Tersoff (force field) gives WZ GaAs (biaxially strained by +2% in the (10-10) plane) a wavenumber of the lowest-lying optical phonon at the Brillouin zone centre (negative if imaginary) of 91.77 1/cm.
PBE0@PBE predicts that Mo2SeTe3 in P3m1 has a calculated E_g^dir of 2.032 eV.
r2SCAN gives monoclinic HfZrO4 in Pc, monoclinic (biaxially strained by -0.8% in the (001) plane) an average volume per atom of 11.1 Å³ per atom.
r2SCAN predicts that RuFeS4 in P2/m has an enthalpy of formation of -0.60 eV atom⁻¹.
PBE predicts that zinc-blende GaSb in F-43m has an incompressibility of 45 GPa. Experiment gives it a bulk modulus of 56.5 GPa.
rigid-ion Morse (force field) predicts that orthorhombic SnTi2O6 in C222, orthorhombic has an average volume per atom of 20.7 Å³ per atom.
SevenNet-0 (machine-learned potential) gives Mn6NaZnN2 in P4/mmm a wavenumber of the lowest-lying optical phonon at the Brillouin zone centre (negative if imaginary) of -39.92 1/cm.
WC gives rhombohedral Sr2Au3Sb3O8 in R32, rhombohedral (fixed Ba2Au3Sb3O8 cell) a density of states within about 0.4 eV of the Fermi energy of 0.381 states/eV per atom.
r2SCAN gives cubic MgIr2Al in Fm-3m, cubic (fixed MgIr2Si cell) a wavenumber of the lowest-lying optical phonon at the Brillouin zone centre (negative if imaginary) of 169.5 1/cm.
PBEsol predicts that tetragonal Cu3Ni in I4/mmm, tetragonal (+2% uniaxial strain parallel to [100]) (remark: doubtful: the average over energy may be far from the value at the Fermi level itself, and can even change the other way) has a density of states within about 0.2 eV of the Fermi energy of 0.448 states/eV per atom.
r2SCAN gives trigonal ScSnGeSbSe5 in P3m1, trigonal (biaxially strained by +2% in the (0001) plane, cell otherwise fixed) a calculated E_g^dir of 0.810 eV.
rev-vdW-DF2 gives trigonal WSnMo2Te8 in P3m1, trigonal a density ρ of 7.909 g cm⁻³, an avg. NN distance r_NN of 2.837 Å, a unit-cell parameter a of 3.554 Å and a cell length c of 29.09 Å.
PBE gives monoclinic Na2Au2PbGe in Cm, monoclinic (biaxially strained by +4.5% in the (001) plane, cell otherwise fixed) a calculated energy band gap of 0.00 eV.
MACE-MPA-0 (machine-learned potential) predicts that rhombohedral RhCo3Si4 in R3, rhombohedral (biaxially strained by +1.6% in the (0001) plane) has a strain-induced change in total energy of 7.067 meV per atom and a half-trace of the in-plane stress tensor (compression negative) of 6.062 GPa.
PBE gives rhombohedral Al4P2AsSb in R3m, rhombohedral an average volume per atom of 23.7 Å³ per atom.
LDA gives tetragonal Ti2CS2 in I4/mmm, tetragonal (biaxially strained by +0.5% in the (001) plane) a calculated energy band gap of 0.00 eV.
PBEsol+D3(BJ) predicts that rhombohedral AsAlO3 in R3m, rhombohedral (under an applied pressure of 6 GPa) has an average volume per atom of 10.4 Å³ per atom.
PBEsol gives calcite-type TiBO3 in R-3c an enthalpy of formation of -2.68 eV atom⁻¹.
PET-MAD-S 1.6 (machine-learned potential) gives Li2InAlSe4 in I-4 a wavenumber of the lowest-lying optical phonon at the Brillouin zone centre (negative if imaginary) of 73.85 1/cm.
PBE predicts that orthorhombic TiFe3Co2 in Cmmm, orthorhombic (remark: doubtful) has a magnetic moment of 1.52 Bohr magnetons per atom.
PET-OMat-S (machine-learned potential) gives hexagonal PtSn (-1% uniaxial strain parallel to [11-20]) an average volume per atom of 20.7 Å³ per atom. When unstrained PtSn (P63/mmc) is measured, the volume is 19.81 Å³/atom (diffraction).
PBEsol gives Ti2VPtGe4 in Pm (at 4 GPa) a density of states within about 0.2 eV of the Fermi energy of 0.549 states/eV per atom.
LDA gives trigonal CuBiS2 in P3m1, trigonal a density of states within about 0.2 eV of the Fermi energy of 0.516 states/eV per atom and an average v_F of 3.770 10⁵ m/s.
SevenNet-0 (machine-learned potential) gives rhombohedral HfZrCSe in R3m, rhombohedral (biaxially strained by -2.4% in the (0001) plane) an average volume per atom of 15.9 Å³ per atom.